Q: What does r2SCAN+rVV10 give for a (105)-oriented surface of Y₃As₂S in Immm, No. 71?
A: The E_vac − EF is 3.00 eV.

Q: What does HSE give for BaZnO₂ (barium zincate) in P3₁21, No. 152?
A: The calculated Eg (direct) is 4.00 eV, the calculated Eg (with SOC) is 3.97 eV, the density ρ is 5.79 g/cm^3 and the decomposition energy (negative if stable) is -16 meV per atom.

Q: What does r²SCAN give for Zr₃N in R3̄c, No. 167?
A: The net magnetization is 0.00 μB/atom.

Task: estimate the r2SCAN+D4 result for W₅Ti in Cmmm, No. 65.
Answer: net magnetization 0.00 μB/atom

Task: estimate the r²SCAN result for Ru₆Ca₄O₁₉ in I23, No. 197.
Answer: shear modulus of elasticity 44 GPa and Young modulus 117 GPa

Q: What does r2SCAN+rVV10 give for a (001)-oriented surface of ZrSiSe (zirconium silicon selenide) in P4/nmm, No. 129?
A: The E_vac − EF is 4.89 eV.

Task: estimate the r2SCAN+rVV10 result for InI (indium(I) iodide) in Cmcm, No. 63.
Answer: cell volume per atom 36.0 Å3/atom
As measured, it has a volume of 37.20 Å³/atom (diffraction).

Task: estimate the GGA-PBEsol result for a (101̄0)-oriented surface of AlV₂N in P6₃/mmc, No. 194.
Answer: E_vac − EF 4.06 eV